DFT results

According to DFT-r2SCAN, TiS2 (I4/m) has a mean Bader charge (Ti) of 1.86 e and a mean Bader charge (S) of -0.93 e.
At the r²SCAN+rVV10 level, tetragonal UP2Se6 (P42/m, #84) shows an energy above hull of 0.0 meV/atom, a cohesive energy of 3.86 eV/atom, a density of 5.06 g/cm³ and a formation energy with spin-orbit coupling of -0.601 eV/atom.
At the r²SCAN+U level, monoclinic barium chromium fluoride BaCrF5 (C2/c, #15) shows a field gradient Vzz (Ba) of -4.23 ×10²¹ V/m², a field gradient's asymmetry (Ba) of 0.82, a quadrupole coupling size (Ba) of 24.2 MHz, a highest NQR line (Ba) of 13.4 MHz, a field gradient Vzz (Cr) of 7.10 ×10²¹ V/m² and a field gradient's asymmetry (Cr) of 0.77.
According to DFT-r2SCAN, tetragonal intermetallic ScMgIrPd (P4mm, #99) has a field gradient Vzz (Sc) of 1.29 ×10²¹ V/m², a field gradient's asymmetry (Sc) of 0.00, a quadrupole coupling size (Sc) of 6.86 MHz, a highest NQR line (Sc) of 1.47 MHz, a field gradient Vzz (Mg) of 0.20 ×10²¹ V/m² and a field gradient's asymmetry (Mg) of 0.00.
At the DFT-r2SCAN level, tetragonal intermetallic Pt4ZnAl3 (I4/mmm, #139) shows a field gradient Vzz (Zn) of -2.07 ×10²¹ V/m², a field gradient's asymmetry (Zn) of 0.00, a quadrupole coupling size (Zn) of 6.11 MHz and a highest NQR line (Zn) of 1.83 MHz.
At the r²SCAN+rVV10 level, orthorhombic intermetallic Ca5Al2Bi6 (Pbam, #55) shows a states at the Fermi level per eV per atom of its element (Ca 3d) of 0.082, a states at the Fermi level per eV per atom of its element (Al 3p) of 0.029, a states at the Fermi level per eV per atom of its element (Bi 6s) of 0.008 and a states at the Fermi level per eV per atom of its element (Bi 6p) of 0.28.
According to r²SCAN+U, PdCrO2 delafossite has a plasma frequency of 3.55 eV, a rms Fermi velocity of 6.69 ×10⁵ m/s, a resistivity times mean free path of 26.5 ×10⁻¹⁶ Ω m², a lowest plasma frequency of 0.60 eV, a highest plasma frequency of 4.33 eV and a resistivity times mean free path along best axis of 17.9 ×10⁻¹⁶ Ω m². Measurements on it find a plasma energy of 4.34 eV (single crystal, in the basal plane, 295 K, spectroscopic ellipsometry).
At the r²SCAN+U level, rhombohedral potassium sodium cerium bromide KNa2CeBr6 (R3, #146) shows a distance to the next valence band of its spin of 1.40 eV and a distance to the valence top of the other spin of 1.40 eV.
At the r²SCAN+rVV10 level, monoclinic Ir(SO4)2 (C2/m, #12) shows an electron effective mass of 10.00 electron masses.
According to r²SCAN shifted to the HSE06 gap + spin-orbit coupling, tetragonal ordered Hg0.8Cd0.2F2 (I4/m, #87) has a refractive index at long wavelengths of 1.74, an electronic permittivity of 3.03, a refractive index at 589 nm of 1.77, a birefringence at long wavelengths of 0.000, a birefringence at 589 nm of 0.000 and a Abbe number of 30.
At the r²SCAN+rVV10 level, monoclinic barium titanium sulfide Ba2TiS4 (P21/c, #14) shows an electron effective mass of 2.40 electron masses.
At the DFT-r2SCAN level, monoclinic lithium barium technetium nitride LiBa2TcN4 (P21/m, #11) shows a distance to the next valence band of 0.00 eV.
At the DFT-r2SCAN level, hexagonal palladium indium telluride Pd6In2Te (P-62m, #189) shows an electrons per atom (filled shells, Te 5s) of 1.7, a band centre from the Fermi level (filled shells, Te 5s) of -12.74 eV, an electrons per atom (filled shells, Te 5p) of 3.9 and a band centre from the Fermi level (filled shells, Te 5p) of -5.20 eV.
At the DFT-r2SCAN level, hexagonal barium aluminum germanide Ba5Al5Ge (P-6m2, #187) shows a unscreened plasma energy of free electrons of 2.18 eV, a least unscreened plasma energy over polarisations of 1.95 eV, a lowest plasmon of 9.74 eV, a sunlight absorbed by an opaque piece of 49 %, a daylight through a 10 nm film of 27 % and a width of hyperbolic range of 0.00 eV.
According to r²SCAN+U, trigonal silver iron scandium oxide Ag2FeScO4 (P-3m1, #164) has an electrons per atom (filled shells, Ag 4d) of 9.7, a band centre from the valence band top (filled shells, Ag 4d) of -3.08 eV, an electrons per atom (filled shells, Fe 3d) of 5.6, a band centre from the valence band top (filled shells, Fe 3d) of -6.32 eV, an electrons per atom (filled shells, Sc 3d) of 1.2 and a band centre from the valence band top (filled shells, Sc 3d) of -3.47 eV.
According to DFT-r2SCAN, hexagonal titanium iron telluride Ti6FeTe2 (P-62m, #189) has a mean interband ε2 from 800 to 2500 nm of 37.